First-principles data

orthorhombic Ge6 Pt1 Sc2 in Cmmm, No. 65 was studied in r2SCAN, where its volume equals 18.2 Å³/atom.

orthorhombic Cs1 Dy1 Mg1 Se3 in Cmcm, No. 63 was studied in r2SCAN+rVV10, where its volume equals 30.8 Å³/atom.

Within r2SCAN, triclinic Ga5 O12 Rh1 Sc2 in P-1, No. 2 is found to have a volume of 11.3 Å³/atom.

Within r2SCAN, tetragonal silicon dioxide (SiO2) in I4/m, No. 87 is found to have a volume of 19.4 Å³/atom. Experimentally, SiO2 (P3121) has a volume of 12.62 Å³/atom (diffraction).

Within r2SCAN, monoclinic Ag9 Mg5 in Cm, No. 8 (spin-restricted) is found to have a volume of 17.7 Å³/atom.

CuIn11W12O48 in P1 was studied in HSE06, where its volume equals 11.9 Å³/atom.

trigonal Ag9 Li4 Te2 in P-3, No. 147 was studied in r2SCAN, where its volume equals 20.5 Å³/atom.

monoclinic Ir1 Pr3 Te4 in Cc, No. 9 was studied in r2SCAN+rVV10, where its volume equals 28.7 Å³/atom.

Within r2SCAN+rVV10, monoclinic Ge1 La1 Se3 in P21/c, No. 14 is found to have a volume of 25.0 Å³/atom.

Within r2SCAN, benitoite-type TlGe3TaO9 is found to have a volume of 15.7 Å³/atom. As measured, TlGe3TaO9 (P-6c2) has a volume of 15.50 Å³/atom (diffraction).

Within r2SCAN, triclinic scandium sesquisulfide (Sc2S3) in P-1, No. 2 is found to have a volume of 21.4 Å³/atom.

Within r2SCAN, monoclinic Li1 Na1 S3 Te1 in P21/c, No. 14 is found to have a volume of 22.9 Å³/atom.

Within r2SCAN+U, triclinic Cu1 Mo7 O48 Ta16 in P1, No. 1 is found to have a volume of 12.4 Å³/atom.

orthorhombic Sb2 Se2 Te1 in Pnma, No. 62 was studied in HSE06+D3, where its volume equals 27.2 Å³/atom. In the lab, Sb2 Se2 Te1 (R3m) shows a volume of 28.79 Å³/atom (diffraction).

orthorhombic indium(III) arsenide (InAs) in Pbam, No. 55 was studied in r2SCAN, where its volume equals 29.2 Å³/atom. As measured, InAs (F-43m) has a volume of 27.79 Å³/atom (diffraction).

monoclinic Hf9 K2 N12 in C2/m, No. 12 was studied in r2SCAN, where its volume equals 14.0 Å³/atom.

Within r2SCAN, Fe9Co2Cu in P4/mmm is found to have a volume of 11.6 Å³/atom.

Within r2SCAN+rVV10, rhombohedral Cs2 La2 S3 in R-3m, No. 166 is found to have a volume of 36.7 Å³/atom.

rhombohedral La1 Pd17 Sr6 in R3m, No. 160 was studied in r2SCAN, where its volume equals 19.8 Å³/atom.

Within r2SCAN, tetragonal Al2 O8 V3 in P43212, No. 96 is found to have a volume of 10.4 Å³/atom.

rhombohedral Bi3 Cs1 Hf12 In3 in R-3m, No. 166 was studied in r2SCAN+rVV10, where its volume equals 24.8 Å³/atom.

cubic Ac3 In1 O1 in Pm-3m, No. 221 was studied in revTPSS, where its volume equals 29.0 Å³/atom.

cubic Al1 F6 In1 Na1 Rb1 in F-43m, No. 216 was studied in r2SCAN+rVV10, where its volume equals 13.9 Å³/atom.

Within r2SCAN+rVV10, tetragonal Hf2 O6 Pb1 in P42/mnm, No. 136 is found to have a volume of 13.0 Å³/atom.

orthorhombic Ba5 Ta8 Te9 in Cmmm, No. 65 was studied in r2SCAN, where its volume equals 31.3 Å³/atom.

Within r2SCAN, orthorhombic Cu1 P1 in Pbca, No. 61 is found to have a volume of 14.3 Å³/atom.

AcNiC2 in Amm2 was studied in PBEsol, where its volume equals 14.5 Å³/atom.

Within HSE06, tetragonal Ag5 Cs1 Te3 in P42/mnm, No. 136 is found to have a volume of 28.6 Å³/atom. In the lab, it shows a volume of 27.51 Å³/atom (diffraction).

rhombohedral In1 Sb1 Te1 Zn1 in R3m, No. 160 was studied in r2SCAN+rVV10, where its volume equals 31.6 Å³/atom.

Within r2SCAN+rVV10, rhombohedral Cd4 Se5 Zn1 in R3m, No. 160 is found to have a volume of 27.2 Å³/atom.

BaCu2Se2 in Pnma was studied in r2SCAN, where its volume equals 21.7 Å³/atom. Experimentally, it has a volume of 21.78 Å³/atom (diffraction).

CsVF3 in P63/mmc was studied in r2SCAN+U, where its volume equals 18.4 Å³/atom.